| Compound | Space group | System | Method | Remark | Result | measured |
|---|---|---|---|---|---|---|
| (110) AuPd4Sn surface | C2/m | 14.2 Å film | PBEsol | - | density of states within about 0.2 eV of the Fermi level 0.480 states/eV per atom | - |
| Mg3S4Te2Zn3 | P3m1 | - | HSE06 | - | calculated widest gap near the Fermi level 1.112 eV; calculated gap between filled and empty levels 1.112 eV | - |
| Hf4S10Sn | C2/m | atomically thin sheet, 2 layers | PET-OMAD-S+D3(BJ) (machine-learned potential) | - | cleavage energy 0.6 J/m² | - |
| BFKO4P | Cc | aluminum substitutional on boron, 1 in 6 | HSE06 | - | lattice constant a 4.410 Å; lattice constant b 8.053 Å; lattice constant c 12.38 Å; mean distance from the doped site to its 4 nearest neighbours 1.718 Å; change in volume per atom 3.643 % | - |
| HfN5Zr4 | I4/mmm | titanium substitutional on zirconium (site 1 of 2), 12.5% Ti | revTPSS | - | density of states within about 0.4 eV of the Fermi level 0.339 states/eV per atom | - |
| Br6GeMn2 | C2/m | - | PBEsol+DMFT | - | largest lasting moment of a d shell in the paramagnet 4.870 μB; largest instantaneous moment of a d shell 4.883 μB | - |
| germanium diselenide | I-42d | titanium substitutional on germanium, 1 in 16 | HSE06 | - | calculated widest gap near the Fermi level 1.974 eV; calculated gap between filled and empty levels 1.974 eV | undoped GeSe2 (amorphous): optical gap = 2.1 eV (298 K) |
| cubic perovskite BaNbO3 | Pm-3m | Mo substituting for Nb, 1 in 8 | HSE06 | - | largest spin moment on one atom 2.129 μB | - |
| MgSnAt4 | C2/m | sheet, 2 layers | HSE06+D3 | - | calculated band gap 2.2 eV | - |
| Ag2HgSe2SnTe2 | C2 | - | BEEF-vdW | - | calculated gap between filled and empty levels 0.037 eV | - |
| MoNbS8W2 | Pmm2 | - | r2SCAN+D3(BJ) | - | lattice constant a 3.213 Å; lattice constant b 12.20 Å; lattice constant c 5.567 Å | - |
| BaCu2Al | R-3m | (10-10) surface, 7.4 Å film | PBEsol | - | work function 3.4 eV | - |
| Ba2CaO6Pd3 | Fmmm | antimony substitutional on palladium (site 2 of 2), 1 in 6 | PBEsol+DMFT | - | largest lasting moment of a d shell in the paramagnet 0.795 μB; largest instantaneous moment of a d shell 0.963 μB | - |
| MoIrAl | Imma | (001) surface, 11.2 Å film | r2SCAN+SOC | - | work function 5.0 eV | - |
| Co2IrPt | P4/nmm | - | r2SCAN | - | density of states within about 0.2 eV of the Fermi level 0.921 states/eV per atom; spin polarisation near the Fermi level -33.63 %; largest spin moment on one atom 2.015 μB | - |
| Ca2MgAu4Ga3 | P-4m2 | - | r2SCAN | - | density of states within about 0.4 eV of the Fermi level 0.434 states/eV per atom | - |
| L21 AlNbRu2 | - | cobalt substitutional on ruthenium, 1 in 16 | r2SCAN | doubtful | density of states within about 0.4 eV of the Fermi level 0.243 states/eV per atom | - |
| CoTi5 | P63/mmc | - | HSE06 | doubtful: it includes the strain energy of another functional's geometry | formation energy 0.0 eV per atom | - |
| YScInN3 | P4/nmm | (100) surface, 8.3 Å film | HSE06 | doubtful: it includes the strain energy of another functional's geometry | surface energy 2.3 J/m² | - |
| PdGeS3 | - | Fe substituting for Pd in a sheet, 1 in 4 | HSE06 | doubtful: it includes the strain energy of another functional's geometry | substitution energy 1.0 eV | - |
| (100) S2SeTe2Zn5 surface | I-4m2 | 6.1 Å film | HSE06 | - | electron affinity 3.4 eV | - |
| GaIn2N4Sc | Cm | - | r2SCAN | - | lattice constant a 10.55 Å; lattice constant b 3.205 Å; lattice constant c 5.542 Å | - |
| AuSbTe | C2/c | - | r2SCAN | - | lattice constant a 12.05 Å; lattice constant b 4.761 Å; lattice constant c 12.57 Å | a = 11.947, b = 4.481, c = 12.335 Å (single crystal, single-crystal X-ray diffraction, on the paper's own axes) |
| GeSi3Sr2Zn4 | P-4m2 | indium substitutional on silicon (4-fold site), 1 in 12 | PBEsol | - | substitution energy 0.0 eV | - |
| B1 magnesium selenide | - | tin substitutional on magnesium, 1 in 27 | r2SCAN+rVV10 | - | calculated widest gap near the Fermi level 2.003 eV; calculated gap between filled and empty levels 2.003 eV | undoped MgSe (zinc blende, F-43m): band gap = 4.05 eV (300 K) |
| Cd2S3Sn2Te | P4mm | - | LDA | - | calculated band gap 0.0 eV | - |
| BaCa6 | R-3 | (10-10) surface, 14.2 Å film | r2SCAN | - | work function 2.7 eV | - |
| Cu2SiS3 | Fdd2 | (010) surface, 5.5 Å film | HSE06 | - | electron affinity 4.9 eV | - |
| (11-20) lutetium(III) telluride surface | R-3 | 3.7 Å film | optB88-vdW | - | electron affinity 4.2 eV | - |
| pyrite-type palladium pernitride | - | - | HSE06 | doubtful: the k-points may have missed a band edge, or a crossing of bands | calculated gap between filled and empty levels 0.169 eV | - |
| HfSe6TiV | Cm | atomically thin sheet, 1 layer | HISS | doubtful: this k-mesh is coarse for a metal | work function 6.5 eV | - |
| As2CaPd | P21/m | neutral calcium vacancy defect, 32-atom cell, from the pure elements | PBEsol | doubtful | formation energy 3.5 eV | - |